Cu₂AgPS₄ (Pmn2₁) / HSE06 / computed band gap 2.4 eV
InSb₃S₆ (Cmc2₁) / HSE06+D3 / computed band gap 2.0 eV
LiNiPO4 (Pnma) / r2SCAN+U / computed band gap 4.3 eV [measured: optical gap 5.1 eV (powder, main absorption edge in diffuse reflectance)]
Ta₂Nd₂O₇Cl₂ (C2/m) / HSE06 (remark: 4f levels left out) / computed band gap 4.7 eV
beta-sodium disulphide / HSE06 / computed band gap 2.4 eV
Au₂CaO₄ (I4₁/a) / QSGW / computed band gap 4.3 eV
wurtzite gallium monoarsenide (P6₃mc) / HSE06 / computed band gap 1.3 eV [measured: GaAs (phase not stated): band gap 1.42 eV (approximate, undoped)]
HgCaO₂ (R3̄m) / QSGW / computed band gap 5.8 eV
Sb₁₆Se₃ (R3̄m) / r2SCAN+rVV10 / computed band gap 0.0 eV
CaCdSe2 (Pmn21) / HSE06 / computed band gap 2.6 eV
InSe (I4/mmm) / HSE06 / computed band gap 0.1 eV [measured: InSe (phase not stated): band gap 1.32 eV (0 K)]
Ca3Al2O6 (I4/mmm) / DD-RSH-CAM / computed band gap 5.9 eV
Mo₃ZrN₄ (Pm3̄m) / r2SCAN / computed band gap 0.0 eV
BaGa₂O₄ (barium gallate) (P6₃) / HSE06 / computed band gap 4.9 eV
stibnite diantimony trisulfide / G0W0 with spin-orbit coupling / computed band gap 1.9 eV [measured: band gap 1.7 eV (orthorhombic, 300 K)]
rhombohedral K2Sn2O3 (R-3m) / r2SCAN / computed band gap 1.4 eV
Zn₂HgMg₂S₅ (I4̄m2) / HSE06 / computed band gap 2.7 eV
RuTe₂ (ruthenium ditelluride) (C2/m), non-spin-polarized / r2SCAN / computed band gap 0.1 eV [measured: RuTe2 (phase not stated): band gap 0.25 eV (thermal gap)]
CaRbAs (P4/nmm) / HSE06 / computed band gap 2.1 eV
Sm2O2(CN2) (P-3m1) / HSE06 (remark: 4f levels left out) / computed band gap 5.0 eV
Ga₈CoSc₂ (P4/mmm) / r2SCAN / computed band gap 0.0 eV
BeCdS₂ (I4̄2d) / HSE06 / computed band gap 3.6 eV
Ca₂Li₃SbO₆ (C2/m) / r2SCAN0 / computed band gap 6.4 eV
HgCrO4 (Cmcm) / HSE06 / computed band gap 2.7 eV